Computed values

At the GGA-PBEsol level, AgCuS (Cmcm) (+3% biaxial strain in the (001) plane) (remark: doubtful: it relaxed to a cell whose proportions differ from the given one's by over 8%) shows a calculated E_gap of 0.88 eV. In the lab, unstrained AgCuS (room-temperature orthorhombic (beta), Cmc21) shows a band gap of 1.25 eV (powder, 300 K, diffuse reflectance).

At the RPBE level, GaB5N3Sb3 (P-6m2) shows a calculated E_gap of 0.00 eV.

According to GW (G₀W₀@PBE), Cd3S2Se (P3m1) (-3% biaxial strain in the (0001) plane, other dimensions held) has a calculated E_gap of 1.34 eV.

At the HSE level, NbSTe (P-6m2) shows a calculated E_gap of 0.00 eV.

According to PW91, ordered Ta0.5Nb0.5N (Pmma) (+1% uniaxial strain along [010], other dimensions held) has a calculated E_gap of 0.00 eV.

At the GGA-PBEsol level, Ba2CaTi3O9 (Cmmm) shows a calculated E_gap of 1.81 eV.

According to LDA, MgGeO2 (P4mm) has a calculated E_gap of 1.47 eV.

According to PBEsol0, SrTe2 (Pa-3) has a calculated E_gap of 3.19 eV.